[r²SCAN] LiY2C3O9F (space group P-6m2): static εr = 13.9
[r²SCAN] ZnSiPSb (space group Cc) (remark: doubtful): static εr = 13.7
[r²SCAN] ordered Cs0.25K0.75H (space group I4/mmm), at 3 GPa: static εr = 8.9
[r²SCAN+D3(BJ)-ATM] RhLiAgNaH6 (space group F-43m): static εr = 12.4
[r²SCAN] AgCu2PS4 (space group Pmn21), -1.6% biaxial strain in the (001) plane: static εr = 9.4
[r²SCAN+D3(BJ)-ATM] 2H delafossite copper(I) aluminate: static εr = 9.0; vs experimental value: CuAlO2 (R-3m): static permittivity 5.5 (single crystal, along c, polarized infrared reflectance)
[GGA-PBEsol] ordered Sn0.5Si0.5S2 (space group I-4): static εr = 9.1
[r²SCAN] BiGaMg2O6 (space group R3), under biaxial strain of -4.5% in the (10-10) plane, other dimensions fixed: static εr = 11.0
[r²SCAN] Al4GaSbAs4 (space group Imm2), at 6 GPa (remark: doubtful): static εr = 10.6
[GGA-PBEsol] SnCa2Se2S (space group Imm2) (remark: doubtful): static εr = 38.7
[r²SCAN] Zn4RhSc (space group F-43m), +1.2% strain applied along the [001] axis (remark: doubtful): static εr = 57.0
[r²SCAN+D3(BJ)-ATM] ZnMgNa2Cs2O4 (space group C2): static εr = 10.4